First-principles data

1. CaZrN2 (R-3m): r2SCAN, of the electrons alone refractive index 2.930, double refraction 0.309
2. Sr2Mg3Al (P63/mmc): r²SCAN ΔHf -0.1 eV per atom
3. B2O3 (P6_3/mcm): r2SCAN+rVV10 total magnetic moment per atom 0.0 μ_B/atom
4. Re2Cu8Al5 (I4/mmm): r2SCAN+rVV10, from the Fermi surface average plasma frequency ωp 5.45 eV
5. Th2Ag (I4/mcm): GGA-PBE cell volume per atom 28 Å³ per atom; vs measured: volume = 28.06 Å³/atom (diffraction)
6. Cs2SrO2 (Ibam): DD-r2SCANH with spin-orbit coupling energy by which the lowest direct gap exceeds the band gap with the DD-r2SCANH functional 0.00 eV
7. LaSeBr (Pnma): HSE calculated Eg (direct) 3.21 eV
8. beta-CuAlCl4: r2SCAN+rVV10 ΔHf -1.4 eV per atom
9. PbGeO3 (R-3): HSE calculated Eg (direct) 4.34 eV
10. Sn4AsSe3 (Pm-3m): r²SCAN volumetric mass density 6.22 g/cc, decomposition energy ΔEd (compound minus competing phases) 71 meV per atom, cohesive energy (E_coh) 3.23 eV per atom, density of states at the Fermi level 0.40 per eV per atom
11. In4Se5 (P3m1): HSE06 with spin-orbit coupling CB-edge spin splitting Δc from HSE06 154 meV, Eg (HSE06+SOC) 0.92 eV, HSE06 spin splitting at the valence band maximum 27 meV, difference between the minimum direct gap and the fundamental gap (HSE06+SOC) 0.16 eV, valley splitting Δv of the valence band edge at the HSE06 level 27 meV
12. Ca3P (Pnma): r²SCAN vF (rms) 2.18 10⁵ m/s
13. Heusler TmNi2Sn: r²SCAN volumetric mass density 10.45 g/cc, decomposition energy ΔEd (compound minus competing phases) 48 meV per atom, density of states at the Fermi level 0.63 per eV per atom
14. RbK2PdF5 (Pnma): the Bethe-Salpeter equation (on r2SCAN's bands) Bethe-Salpeter binding energy Eb of the first singlet exciton 4.005 eV, energy of the first non-dark singlet exciton relative to the lowest singlet 2907 meV, exciton singlet–triplet splitting 547.9 meV
15. LaSeF (P6_3/mmc): r²SCAN cell volume per atom 21 Å³ per atom
16. ordered Sn1.5Si0.5SF3 (P31m): r2SCAN+rVV10 total magnetic moment per atom 0.0 μ_B/atom
17. Os2VGa (Fm-3m): r²SCAN total magnetic moment per atom 0.0 μ_B/atom
18. BaAl2F8 (I4/mmm): HSE calculated energy gap 9.3 eV
19. K2NaPO4 (I-4), gap: HSE06, wavelength: 589, thickness: 500: r2SCAN+rVV10 with independent particles and HSE06's gap, at long wavelengths static refractive index in the independent-particle approximation 1.54, independent-particle birefringence Δn in the long-wavelength limit 0.001
20. Hg2SbF6 (C2/m): r2SCAN+D4 volumetric mass density 6.67 g/cc
21. LiZrP (P6_3/mmc): r²SCAN total magnetic moment per atom 0.0 μ_B/atom
22. MgInCl3 (R-3c): r2SCAN+rVV10 ΔHf -1.7 eV per atom
23. MnPtI6 (R-3): r2SCAN+U cell volume per atom 34 Å³ per atom
24. CaPb2Po3 (P-3m1): r2SCAN+rVV10 total magnetic moment per atom 0.0 μ_B/atom